Calculated properties

crystal; symmetry; case; method; remark; result; measured
vanadium disilicide (VSi₂); I4/mmm; -; PET-OMat-S (machine-learned potential); -; volume 12.9 Å3/atom; VSi2 (P6422): volume 12.82 Å³/atom (diffraction)
carbon (C); Fd3̄m; -1.5% biaxial strain in the (111) plane; HSE; -; computed lowest direct band-gap energy E_dir 6.686 eV; unstrained C (diamond, Fd-3m): smallest direct gap 7.5 eV (approximate)
Cr1 Ge1 Te3; -; two-dimensional structure, +4% biaxial strain in its plane; GGA-PBEsol; -; highest spin moment of any atom 3.132 μB; -
ordered Sn₀.₅Si₀.₅; Pmma; -; RPBE; -; electronic DOS in a window of about ±0.2 eV centered on the Fermi energy 0.118 states/eV per atom; -
NiAs-type molybdenum mononitride; -; +4.5% shear strain between [1-100] and [11-20]; SCAN; -; "electronic DOS in a window of about ±0.2 eV centered on the Fermi energy 0.453 states/eV per atom; mean Fermi velocity ⟨vF⟩ 7.273 10⁵ m/s"; -
ordered Ta₀.₅Nb₀.₅As₀.₃₇₅P₀.₆₂₅; Pm; +0.8% uniaxial strain along [100]; GGA-PBE; -; "electronic DOS in a window of about ±0.4 eV centered on the Fermi energy 0.237 states/eV per atom; strain energy 0.718 meV/atom; uniaxial tensile stress (negative in compression) 1.859 GPa"; -
C1 Hf1 N1 Ta1; P3m1; -; r²SCAN; -; "electronic DOS in a window of about ±0.2 eV centered on the Fermi energy 0.618 states/eV per atom; mean Fermi velocity ⟨vF⟩ 3.221 10⁵ m/s"; -
In4Te2SeS; P3m1; -; PBEsol+D3; -; volume 31.3 Å3/atom; -
Mo1 N2 Zr1; P3m1; -; PET-OMAD-S (machine-learned potential); -; "shear modulus (VRH average) 154.3 GPa; E_Hill 391.4 GPa; elastic constant C11 422.3 GPa; elastic constant C12 160.7 GPa; elastic constant C13 204.1 GPa; elastic constant C33 601.0 GPa"; -
zinc telluride (ZnTe); P6₂22; -; PBE+D3(BJ); -; computed lowest direct band-gap energy E_dir 0.517 eV; ZnTe (F-43m): band gap 2.26 eV
KLaHfTiO6; F-43m; -; PET-OMAD-S (machine-learned potential); -; volume 12.7 Å3/atom; -
Hf2P3I3; Pm; -; PBE+D3(BJ); -; volume 24.9 Å3/atom; -
hcp palladium; -; -1% biaxial strain in the (10-10) plane; rev-vdW-DF2; doubtful; mean Fermi velocity ⟨vF⟩ 2.376 10⁵ m/s; -
ordered Sn₀.₆₂₅Si₀.₃₇₅; P4̄3m; -; GGA-PBE; -; formation energy per atom 0.14 eV atom⁻¹; -
Al1 N3 Sc2; I4/mmm; -2.4% biaxial strain in the (110) plane; LDA; -; volume 9.8 Å3/atom; -
As1 F1 Sr2; P4/mmm; -1% biaxial strain in the (001) plane; GGA-PBEsol; -; strain along the (001) plane normal 0.216 %; -